formula & symmetry & system & expt. & theory & remark & result \\
\hline
trigonal InGa$_2$BN$_4$ & #156 & - & - & r2SCAN & doubtful: it includes the strain energy of another functional's geometry & ΔE$_f$ -0.27 eV atom⁻¹ \\
rhombohedral BeZnSeTe & #160 & - & - & PBEsol & doubtful & static ε$_r$ 10.2 \\
cubic CsKTe & #216 & - & - & LDA & - & ΔE$_f$ -1.02 eV atom⁻¹ \\
trigonal Ga$_2$PAs & #156 & (0001)-plane biaxial strain: +1.5% & - & PET-OMAD-S (machine-learned potential) & - & strain energy 4.844 meV atom⁻¹; avg. in-plane stress (+ = tension) 2.352 GPa \\
wurtzite CuCl & - & under uniaxial strain of +1.6% in the [1$\bar{1}$00] direction, other dimensions fixed & unstrained CuCl (F-43m): highest zone-centre phonon 173 cm⁻¹ (single crystal, 80 K, Raman) & PET-OMAD-S+D3(BJ) (machine-learned potential) & without LO-TO splitting & ω$_{max}$(Γ) 285 cm^-1 \\
trigonal WSeTe & #156 & - & - & LDA & - & mean Fermi velocity ⟨v$_F$⟩ 3.474 10⁵ m/s \\
rhombohedral ScGa$_2$AlO$_6$ & #148 & R$\bar{3}$ chemical order, 100% hetero-pairs & - & PBE & doubtful & orientationally averaged effective hole mass (harmonic average) 1.972 mₑ \\
cubic NbNiCu$_2$ & #216 & - & - & r2SCAN & - & atomic volume 12.8 Å³ per atom \\
trigonal TaNbS$_3$Se & #156 & (0001)-plane biaxial strain: +0.8% & - & PBE+D3(BJ) & - & N(E) within ~0.2 eV of E$_F$ 0.845 states/eV per atom; strain energy 1.624 meV atom⁻¹; avg. in-plane stress (+ = tension) 1.825 GPa \\
cubic BaZrO3 & Pm-3m & - & highest zone-centre phonon 516 cm⁻¹ (cubic perovskite, single crystal, infrared reflectivity with Kramers-Kronig analysis) & PBEsol & without LO-TO splitting & ω$_{max}$(Γ) 502 cm^-1 \\
rhombohedral In$_2$PBi & #160 & uniaxially strained by -1.6% along [11$\bar{2}$0] & - & PET-MAD-S 1.6 (machine-learned potential) & - & atomic volume 31.4 Å³ per atom \\
orthorhombic NiSi & #59 & - & NiSi (Pnma): highest zone-centre phonon 398 cm⁻¹ (film, Raman scattering at room temperature) & PET-OMat-S (machine-learned potential) & without LO-TO splitting & ω$_{max}$(Γ) 411 cm^-1 \\
fergusonite LaNbO$_4$ & #15 & (001)-plane biaxial strain: +1.5% & unstrained LaNbO4 (C2/c): volume 13.95 Å³/atom (diffraction) & optB88-vdW & - & atomic volume 14.4 Å³ per atom \\
Ni3Pd & Fm-3m & - & - & PBE & - & atomic volume 12.2 Å³ per atom \\
trigonal Mo$_2$S$_3$Te & #156 & under uniaxial strain of +1.5% in the [0001] direction, other dimensions fixed & - & GW (G₀W₀@PBE) & - & calculated band gap 0.90 eV \\
Ta2NbN3 & Ima2 & - & - & LDA & - & atomic volume 11.0 Å³ per atom \\
RuCuAl & F-43m & +1.5% biaxial strain in the (111) plane & - & RPBE & doubtful & avg. in-plane stress (+ = tension) 1.037 GPa \\
cubic CuZnAs & #216 & (001)-plane biaxial strain: -1% & - & PET-MAD-S 1.6 (machine-learned potential) & - & atomic volume 16.4 Å³ per atom \\
orthorhombic GeSiAs$_2$Cl$_2$ & #25 & - & - & PBE+D3(BJ) & - & atomic volume 25.5 Å³ per atom \\
rhombohedral ZrSi$_3$O$_8$ & #160 & keeping the GeSi$_3$O$_8$ lattice & - & vdW-DF-C09 & - & orientationally averaged effective hole mass (harmonic average) 1.681 mₑ \\
monoclinic Sc$_3$Ga$_2$N$_5$ & #12 & - & - & PET-OMAD-S (machine-learned potential) & - & ΔE$_f$ -1.28 eV atom⁻¹ \\
glaserite-type K$_3$NaCr$_2$O$_8$ & - & - & volume 15.97 Å³/atom (diffraction) & PBEsol & - & atomic volume 15.7 Å³ per atom \\
trigonal AlVC$_2$ & #156 & - & - & PET-OMat-S (machine-learned potential) & - & atomic volume 10.8 Å³ per atom \\
monoclinic HfZrSi$_2$O$_8$ & #12 & - & - & MACE-MPA-0 (machine-learned potential) & - & ΔE$_f$ -3.03 eV atom⁻¹ \\
monoclinic AlNbN$_2$Br$_2$ & #6 & (100)-plane biaxial strain: -0.5% & - & PBE0@PBE & - & calculated minimum direct energy gap 3.980 eV \\
tetragonal BeSnO$_2$ & #122 & - & - & vdW-DF-cx & doubtful: it includes the strain energy of another functional's geometry & ΔE$_f$ -1.84 eV atom⁻¹ \\
TaNbSb2O10 & Pm & +1.5% biaxial strain in the (100) plane, other dimensions held & - & PBE & - & calculated minimum direct energy gap 1.300 eV \\
LaAg & Pm-3m & - & volume 26.58 Å³/atom (diffraction) & PBEsol & - & atomic volume 26.5 Å³ per atom \\
trigonal WMo$_3$N$_4$ & #164 & - & - & r2SCAN & - & N(E) within ~0.4 eV of E$_F$ 0.368 states/eV per atom \\
orthorhombic CaI$_2$ & #58 & - & - & PBEsol & - & static ε$_r$ 7.8 \\
tetragonal BaTiO3 & P4mm & +1% uniaxial strain along [001], other dimensions held & - & PBEsol & - & lowest optical phonon frequency at Γ (imaginary shown as negative) -110.2 cm^-1 \\
monoclinic AlGa$_3$O$_6$ & #8 & - & - & PBE+D3(BJ) & - & orientationally averaged effective hole mass (harmonic average) 3.217 mₑ \\